Crystal	Symmetry	Case	Functional	Result	measured
CoO2Rb	I-42d	transition: Néel	r2SCAN+U+rVV10 fit to orders, mean field	Néel temperature in the mean-field approximation from a fit to the energies of magnetic configurations 1134 K	-
BaH2Si	Pnma	-	r2SCAN+rVV10	E_form -0.47 eV atom⁻¹	-
copper metasilicate	Pmma	-	DFT-r2SCAN	mean atomic volume 11.7 Å^3/atom	CuSiO3 (R-3): volume 15.50 Å³/atom (diffraction)
CuLaO6PtSr	R3	-	DFT-r2SCAN	volumetric mass density 7.93 g/cm3; energy of cohesion 5.19 eV atom⁻¹	-
Ge6MgMn6	Cmmm	-	DFT-r2SCAN	E_form -0.13 eV atom⁻¹	-
CuHf2Ni	Pm	non-spin-polarized	DFT-PBE	volumetric mass density 11.83 g/cm3; energy of cohesion 5.58 eV atom⁻¹; density of states at the Fermi level 0.94 per eV per atom	-
CrMnReV	P4/nmm	non-spin-polarized	DFT-r2SCAN	bulk modulus K 289 GPa	-
B2Be2O5	Cmc2_1	-	DFT-r2SCAN	mean atomic volume 7.2 Å^3/atom	-
AuNbS2	P63/mmc	-	DFT-r2SCAN	volumetric mass density 7.82 g/cm3; energy above the convex hull of competing phases -46 meV atom⁻¹; energy of cohesion 4.90 eV atom⁻¹; density of states at the Fermi level 0.04 per eV per atom	-
rubidium tetrabromozincate	P2_1/m	-	r2SCAN+rVV10	E_form -1.63 eV atom⁻¹	-
orthorhombic chromium vanadate	-	-	DFT-HSE06	calculated band gap E_g 3.73 eV	optical gap 2.62 eV (from a Tauc plot for direct transitions, at room temperature, by optical absorption, on a pressed polycrystalline pellet)
LiSrScF6	P-31c	-	DD-r2SCANH with spin-orbit coupling	DD-r2SCANH minimum direct gap minus fundamental gap 0.02 eV	-
B4Re2VW	Pmm2	-	DFT-r2SCAN	G-modulus 178.1 GPa; modulus of elasticity 457 GPa	-
lead(II) oxide	Pbcm	-	DFT-PBE	mean atomic volume 22.4 Å^3/atom	volume 19.08 Å³/atom (diffraction)
FeCl3·2H2O	C2/m	-	r2SCAN+rVV10	highest magnetic moment on any atom 3.83 μB; magnetic polarization J 0.00 T; energy of the lowest non-ferromagnetic order relative to the ferromagnetic state -139 meV per magnetic atom	-
ErPt2Si2	P4/nmm	-	DFT-PBE	G-modulus 30.9 GPa; modulus of elasticity 87 GPa	-
inverse perovskite GeOSr3	Pnma	-	DFT-HSE06	calculated band gap E_g 0.78 eV	-
LuO3Pr	Pnma	-	DFT-r2SCAN	E_form -3.71 eV atom⁻¹	-
Ir2LuPa	C2/m	-	DFT-PBEsol	magnetic moment 0.00 μ_B/atom	-
F7Rb3Si	P4/mbm	-	PBE0	magnetic moment 0.00 μ_B/atom	-
Mg9Pb2Tl2	P4/mmm	-	DFT-r2SCAN	E_form -0.08 eV atom⁻¹	-
Tl2HgGeTe4	I-42m	-	a fit to the RPA's screening (on r2SCAN's bands)	inverse screening length 1.17 Å⁻¹	-
CoH4Ti	P4/nmm	-	DFT-r2SCAN	volumetric mass density 4.88 g/cm3; energy above the convex hull of competing phases 80 meV atom⁻¹; energy of cohesion 3.32 eV atom⁻¹; density of states at the Fermi level 0.09 per eV per atom	-
patrónite (vanadium tetrasulfide)	-	-	r2SCAN+rVV10	mean atomic volume 21.0 Å^3/atom	volume 20.99 Å³/atom (diffraction)
NiSO4·H2O	C2/c	-	r2SCAN+U	volumetric mass density 3.34 g/cm3; energy above the convex hull of competing phases -41 meV atom⁻¹	density 3.357 g/cm³ (monoclinic, 293 K, X-ray density, powder X-ray diffraction)
CMnRh3	Pm-3m	-	DFT-r2SCAN	magnetic moment 1.12 μ_B/atom	-
BeCl4Mn	Cmcm	-	r2SCAN+U	volumetric mass density 2.65 g/cm3	-
Tl2ThF6	P-62m	-	DFT-HSE06	calculated band gap E_g 4.78 eV	-
GaMgSbTe	Pmm2	-	r2SCAN+rVV10	magnetic moment 0.00 μ_B/atom	-
B4MnSc	Cmmm	-	DFT-r2SCAN	mean atomic volume 8.8 Å^3/atom	-
CrMnSb	F-43m	-	r2SCAN+rVV10	highest magnetic moment on any atom 3.95 μB; magnetic polarization J 0.07 T; abs(P(E_F)) 30 %; energy of the lowest non-ferromagnetic order relative to the ferromagnetic state -657 meV per magnetic atom	-
LiO4Os	I-4	-	DFT-PBE	magnetic moment 0.17 μ_B/atom	-